| crystal | space group | case | method | remark | result | experimental value |
|---|---|---|---|---|---|---|
| hexagonal K₆CdTe₄ | P6₃mc | - | HSE06@PBE | - | theoretical electronic band gap 2.31 eV | band gap = 2.51 eV (powder, optical) |
| Al5P2As3 | R3m | - | GFN1-xTB (tight binding) | - | mean atomic volume 21.5 Å3/atom | - |
| rhombohedral scandium aluminate | R32 | - | DFT-PBE | - | length of lattice vector a 5.108 Å; lattice parameter c 13.72 Å; density 3.853 g/cm3; mean nearest-neighbour distance 1.975 Å; minimum first-shell distance around Sc 2.027 Å; distance from Sc to its farthest first-shell neighbor 2.215 Å | ScAlO3 (perovskite, Pnma): density = 4.28 g/cm³ |
| orthorhombic Pb₂TiHfO₆ | Amm2 | - | MACE-MPA-0 (machine-learned potential) | - | mean atomic volume 13.9 Å3/atom | - |
| monoclinic LaScSi₂O₇ | C2 | +2.4% biaxial strain in the (010) plane, other dimensions held | DFT (r2SCAN) | - | mean nearest-neighbour distance 1.754 Å; minimum first-shell distance around O 1.631 Å; distance from O to its farthest first-shell neighbor 1.689 Å | - |
| hexagonal NbReS₂Se₂ | P6̄m2 | +3% biaxial strain in the (0001) plane, other dimensions held | DFT (LDA) | - | density of states within about 0.2 eV of the Fermi energy 0.693 states/eV per atom | - |
| NbReS4 | - | sheet | DFT-PBE | - | electron affinity (EA) 4.49 eV | - |
| tetragonal Li₂VSe₂ | P4̄m2 | - | r2SCAN+rVV10 | doubtful: it includes the strain energy of another functional's geometry | ΔHf -1.04 eV atom⁻¹ | - |
| cadmium iodide | - | two-dimensional (2D) nanosheet | r2SCAN+rVV10 | - | mean 2D Young's modulus 26.53 N/m | - |
| MgZnO2 | Pm | +2% biaxial strain in the (010) plane | AM05 | - | effective mass of electrons 0.26 m₀ | - |
| monoclinic MgCd₂ZnTe₄ | Pm | - | PET-OMAD-S (machine-learned potential) | - | polycrystalline shear modulus in the Voigt-Reuss-Hill approximation 14.83 GPa; polycrystalline Young's modulus (Hill) 39.68 GPa; Voigt-Reuss-Hill Poisson ratio ν_VRH 0.338; polycrystalline P-wave velocity 3.384 km s⁻¹; transverse elastic wave velocity in the polycrystal 1.675 km s⁻¹; Debye temperature from elastic constants 175.6 K | - |
| tetragonal Bi₂RuVO₆ | P4/mmm | at 8 GPa | PBEsol+U+D3(BJ) | doubtful | density of states within about 0.2 eV of the Fermi energy 0.414 states/eV per atom; spin polarisation of the electronic states near the Fermi level 63.97 %; largest on-site spin moment 1.223 μB | - |
| tetragonal vanadyl molybdate | P4/n | +1.2% shear strain between [001] and [110] | DFT (r2SCAN) | - | net magnetization 0.14 μB/atom | - |
| monoclinic silver orthovanadate | C2/c | -2.25% biaxial strain in the (001) plane | DFT-PBEsol | without LO-TO splitting | highest Γ-point phonon frequency 793 cm-1 | unstrained Ag3VO4 (C2/c): highest zone-centre phonon = 822 cm⁻¹ (powder, 295 K, Raman spectroscopy) |
| cubic Al₄SbAs₃ | P4̄3m | - | GFN1-xTB (tight binding) | without LO-TO splitting | highest Γ-point phonon frequency 363 cm-1 | - |
| GaAl5N6 | R3 | - | DFT-PBEsol | without LO-TO splitting | highest Γ-point phonon frequency 717 cm-1 | - |
| molybdite (molybdenum trioxide) | - | +2% uniaxial strain along [100] | HSE06@PBE | - | theoretical minimum direct band gap 4.220 eV | MoO3 (orthorhombic alpha-MoO3, Pnma): smallest direct gap = 3.2 eV (nanostructure, diffuse reflectance spectroscopy) |
| simple cubic bismuth | - | - | DFT-PBEsol | - | density 10.37 g/cm3; mean nearest-neighbour distance 3.222 Å; length of lattice vector a 3.222 Å; Bi-site bond length averaged over the 6 nearest neighbours 3.222 Å | Bi (rhombohedral, R-3m): density = 9.8 g/cm³ (298 K) |
| tetragonal Cs₂Sn₂Cl₃Br₃ | P4mm | +0.8% biaxial strain in the (110) plane | DFT-PBEsol | - | length of lattice vector a 5.656 Å; lattice parameter c 11.46 Å; density 3.848 g/cm3; mean nearest-neighbour distance 2.996 Å; minimum first-shell distance around Cl 2.705 Å; distance from Cl to its farthest first-shell neighbor 2.829 Å | - |
| rhombohedral antimony selenide | - | - | PBE+D3(BJ) | - | density 6.074 g/cm3; mean nearest-neighbour distance 2.836 Å; length of lattice vector a 4.024 Å; lattice parameter c 28.10 Å; Sb-site bond length averaged over the 6 nearest neighbours 2.889 Å | Sb2Se3 (Pnma): density = 5.81 g/cm³ (300 K); Sb2Se3 (R-3m): a = 4.02 Å (film, 15 nm, RHEED) |
| TiWC | P3m1 | at 5 GPa | DFT-PBEsol | - | theoretical electronic band gap 0.00 eV | - |
| PdNiGeSi | Pmc21 | -1% biaxial strain in the (001) plane | DFT-PBE | - | density of states within about 0.2 eV of the Fermi energy 0.288 states/eV per atom; E_strained − E_unstrained 1.654 meV atom⁻¹; direction-averaged in-plane stress σip (positive for tension) -1.873 GPa | - |
| tetragonal Hg₅Se₄Te | I4̄m2 | +2% uniaxial strain along [001] | DFT-PBEsol | - | length of lattice vector a 4.377 Å; lattice parameter c 31.36 Å; density 7.996 g/cm3; mean nearest-neighbour distance 2.680 Å; minimum first-shell distance around Te 2.793 Å; distance from Te to its farthest first-shell neighbor 2.793 Å | - |
| orthorhombic VTiSi₂ | Pmmm | on the lattice of HfTiSi2 | DFT-PBE | - | density of states within about 0.2 eV of the Fermi energy 0.905 states/eV per atom; ⟨vF⟩ 3.052 10⁵ m/s | - |